GaOTi$_3$ (Cmcm) by r2SCAN meta-GGA => E$_f$ -1.46 eV/atom
sodium hexafluoroarsenate(V) (NaAsF$_6$) (Fm$\bar{3}$m) by HSE06 hybrid DFT => calculated energy band gap 8.11 eV
Sn2CdBeP4 (I-4) by Slack's formula on r2SCAN+rVV10's elastic constants => κ$_{lat}$ at 300 K from Slack's equation 7.8 W/(m K)
(0 0 1)-oriented perovskite sodium magnesium hydride surface by r2SCAN meta-GGA => surface energy σ 0.56 J/m²
KB6 (Pm-3m) by r2SCAN meta-GGA => crystallographic density D$_x$ 2.31 g cm⁻³, E$_{compound}$ − E$_{competing}$ phases -8 meV atom⁻¹, cohesive energy E$_c$ 5.51 eV/atom, density of states at the Fermi energy 0.17 per eV per atom; vs lab value: density 2.28 g/cm³ (cubic)
boron(III) chloride (BCl$_3$) (P6$_3$/m) by rev-vdW-DF2 => crystallographic density D$_x$ 1.92 g cm⁻³, E$_{compound}$ − E$_{competing}$ phases -385 meV atom⁻¹; vs lab value: BCl3 (hexagonal, P63): density 1.8 g/cm³ (calculated from crystal structure)
TiCoRuAl (F-43m) by r2SCAN meta-GGA => crystallographic density D$_x$ 7.53 g cm⁻³, E$_{compound}$ − E$_{competing}$ phases -24 meV atom⁻¹, cohesive energy E$_c$ 5.57 eV/atom
LuMg2Cr3S8 (R-3m) by r2SCAN meta-GGA => elastic shear modulus 32 GPa, tensile modulus 85 GPa
HfMn (Pm$\bar{3}$m) by PBEsol+DMFT at 600 K with a fixed double counting => magnetic-ion contribution to the states at the poorer edge of the DMFT gap (0 if there is no gap or a wide band sets it) 0.00 %, average long-lived magnetic moment of the Mn atoms from DMFT 1.18 μ_B
half-Heusler TiNiSn (F-43m) by r2SCAN meta-GGA => E$_f$ -0.58 eV/atom
ordered MgSe$_{0.5}$S$_{0.5}$ (R3m) by HSE06 hybrid DFT => calculated lowest direct bandgap 3.73 eV, calculated band gap with SOC 3.60 eV
(1 0 1)-oriented PtV$_5$ surface (C2/m) by r2SCAN meta-GGA => vacuum work function 4.65 eV
(1 0 0)-oriented AsRhSb surface (P2$_1$/c) by r2SCAN meta-GGA => surface energy σ 1.07 J/m²
CaPd3O4 (Pm-3n), (221) surface by r2SCAN meta-GGA => surface energy σ 1.62 J/m²
Sr3Au8 (Immm) by MS2 => E$_f$ -0.52 eV/atom
cubic perovskite potassium vanadium trifluoride by r2SCAN+U => bulk elastic modulus 75 GPa
InOF (Fddd), (011) surface by r2SCAN meta-GGA => ionisation energy 7.31 eV
(21$\bar{3}$0)-oriented GdHg$_3$ surface (P6$_3$/mmc) by r2SCAN meta-GGA => vacuum work function 3.98 eV
Co$_8$CuZr$_3$ (R3m), no spin by r2SCAN meta-GGA => elastic shear modulus 90.2 GPa, tensile modulus 236 GPa
Au$_8$Sc (I4/mmm) by r2SCAN meta-GGA => crystallographic density D$_x$ 16.81 g cm⁻³, E$_{compound}$ − E$_{competing}$ phases 50 meV atom⁻¹, cohesive energy E$_c$ 3.76 eV/atom, density of states at the Fermi energy 0.39 per eV per atom
tialite (dialuminium titanium pentaoxide) by r2SCAN meta-GGA => bulk elastic modulus 203 GPa
(1 1 $\bar{1}$)-oriented PSbSnZn surface (Cc) by r2SCAN+rVV10 => surface energy σ 0.74 J/m²
eta2-AlCu (C2/m) by the filling of voids (a learned potential's choice of filling) => lithium atoms accommodated per host formula unit 0.4
F$_5$InSr (C2/c) by HSE06 hybrid DFT => calculated energy band gap 6.85 eV
In$_2$O$_7$Ti$_2$ (C2/m) by AFQMC on cohesion (against r2SCAN) => ΔE$_{coh}$ (AFQMC − DFT) -0.08 eV/atom
Ni$_6$Th$_5$ (Cmmm) by r2SCAN meta-GGA => calculated energy band gap 0.00 eV
double perovskite CrMn$_2$O$_6$Sb by r2SCAN+U => magnetization M 0.00 μ_B/atom
BeHg$_2$Te$_3$ (Cmc2$_1$) by AMSET (on r2SCAN's bands) => electron drift mobility in the PV cell 765.4 cm2/V·s, hole drift mobility in the PV cell 80.1 cm2/V·s
Y4AsS3 (I4/mmm) by r2SCAN meta-GGA => bulk elastic modulus 94 GPa
I$_6$PdSe$_2$ (P$\bar{1}$) by r2SCAN meta-GGA => high-frequency dielectric constant ε$_∞$ (r2SCAN) 13.15
GdH2 (Fm-3m) by r2SCAN meta-GGA => bulk elastic modulus 80 GPa
zircon-type CrErO$_4$ by r2SCAN meta-GGA => volume 12.8 Å³ per atom; vs lab value: volume 12.84 Å³/atom (diffraction)